According to DD-r2SCANH with spin-orbit coupling, cubic CsGeCl3 has a calculated band gap Eg of 1.34 eV. According to HSE06, Ca3V2O8 (space group C2/m) has a calculated band gap Eg of 5.09 eV. When Ca3V2O8 (R3c) is measured, the optical gap is 3.5 eV (fundamental absorption boundary, optical absorption). According to PBE, BaI2 (space group Cmce) has a calculated band gap Eg of 3.99 eV. At the HSE06 level, TaO2Cl2 (space group Cmmm) shows a calculated band gap Eg of 1.98 eV. According to r2SCANh, LiGaS2 (space group I-42d) has a calculated band gap Eg of 4.29 eV. In the lab, LiGaS2 (Pna21) shows an optical gap of 4.02 eV (at 80 K, from a Tauc plot of absorption, on a single crystal). At the r2SCAN+rVV10 level, LaNbO4 (space group I41/a) shows a calculated band gap Eg of 4.65 eV. Measurements on LaNbO4 (C2/c) find an optical gap of 4.35 eV (from a fit that allows for excitons, at an unstated temperature, by diffuse reflectance, on a powder). At the HSE06 level, CaSnP2Se6 (space group P21) shows a calculated band gap Eg of 2.40 eV. At the HSE06 level, Na3MgNbO5 (space group P1) shows a calculated band gap Eg of 5.55 eV.